Formula & Space group & Case & Functional & Remark & Volume [Å³ per atom] & expt. \\
\hline
MnFePt2Ni4 & P-4m2 & - & PET-OMat-S (machine-learned potential) & - & 12.4 & - \\
AuCu2GaS4 & I-42m & +2% biaxial strain in the (001) plane & DFT-r2SCAN & - & 19.3 & - \\
TiCuAgF8 & P3m1 & at 16 GPa & DFT-PBEsol & doubtful & 11.2 & - \\
CoPd3Pt3 & R3m & - & DFT-PBEsol & - & 14.3 & - \\
Sr2CoO3Cl & P4/nmm & no spin & DFT-r2SCAN & - & 15.1 & Sr2CoO3Cl (P4/nmm): volume 15.57 Å³/atom (diffraction) \\
CaAl2S4 & I422 & -1.6% uniaxial strain along [100] & DFT-PBEsol & - & 21.0 & - \\
Sr2MgTe3 & P-3m1 & P-3m1 order with 33% unlike pairs & DFT-r2SCAN & - & 33.7 & - \\
SrAg6F8 & R-3 & - & DFT-PBEsol & doubtful: it relaxed to a cell whose proportions differ from the given one's by over 8% & 15.2 & - \\